First-principles data

Task: estimate the PBE result for tetragonal ZrAlC₂ [P4/mmm].
Answer: single-crystal elastic constant C13 116.0 GPa, single-crystal elastic constant C33 317.8 GPa, single-crystal elastic constant C44 89.81 GPa, Poisson's ratio (Hill) 0.270, polycrystalline longitudinal elastic wave velocity vl 8.123 km/s and transverse wave speed cT in a polycrystalline solid 4.561 km/s

Q: What does r²SCAN give for monoclinic MgCd₂ZnS₄ [Cm] (constrained to the MgCd₂ZnSe₄ lattice)?
A: The calculated minimum vertical band gap is 1.768 eV.

Q: What does PBEsol give for δ-WN [P-6m2] (at 16 GPa)?
A: The V/N is 9.7 Å³/atom.
When WN (P-6m2) at ambient pressure is measured, the volume is 10.23 Å³/atom (diffraction).

Q: What does PBE give for Rh2O3 [R-3c] (+1% biaxial strain in the (0001) plane) (remark: without LO-TO splitting)?
A: The highest-frequency Γ mode without LO–TO splitting is 579 cm⁻¹.

Q: What does PBEsol give for orthorhombic ordered RbCl₀.₆Br₀.₄ [Immm]?
A: The distance from rubidium to the furthest atom in its first coordination sphere is 3.418 Å.

Task: estimate the LDA (VWN) result for orthorhombic VGeSi [Fdd2] (+1.5% axial strain in the [100] direction).
Answer: D(E) averaged from about 0.2 eV below to about 0.2 eV above EF 0.644 states/eV per atom

Task: estimate the PBE result for MnFe2Co4Ni5 [Pmm2] (+0.8% biaxial strain in the (001) plane).
Answer: net spin moment 1.49 μB per atom

Q: What does PBE give for trigonal Ga₂AlPAs₂ [P3m1] (+2.4% axial strain in the [0001] direction) (remark: doubtful)?
A: The one-third of the trace of the high-frequency dielectric tensor is 11.81.

Q: What does LAK give for orthorhombic HfZrW₂Cr₂ [Imm2]?
A: The calculated band gap Eg is 0.00 eV.

Task: estimate the HSE06 result for orthorhombic HfTiTa₂O₈ [C222].
Answer: highest spin magnetic moment among all atomic sites 0.707 μ_B

Q: What does PBEsol give for monoclinic Ta₃Nb₄C₇ [C2/m]?
A: The calculated band gap Eg is 0.00 eV.

Q: What does PBE+rVV10L give for tetragonal perovskite lead(II) titanate (remark: doubtful: it relaxed to a cell whose proportions differ from the given one's by over 8%)?
A: The V/N is 13.2 Å³/atom.
As measured, it has a volume of 12.63 Å³/atom (diffraction).

Q: What does MACE-MPA-0 (machine-learned potential) give for monoclinic BiAlO₃ [C2/m]?
A: The V/N is 13.1 Å³/atom.

Q: What does PBE give for In2ZrN2S2 [P-6m2]?
A: The calculated band gap Eg is 0.00 eV.

Q: What does PBE give for hexagonal YZr₂Co₁₃C₂ [P6/mmm]?
A: The formation energy is -0.14 eV/atom.

Task: estimate the PBE result for trigonal CrPtTe₄ [P3̄m1].
Answer: D(E) averaged from about 0.2 eV below to about 0.2 eV above EF 0.301 states/eV per atom, degree of spin polarisation around EF 17.78 % and highest spin magnetic moment among all atomic sites 2.719 μ_B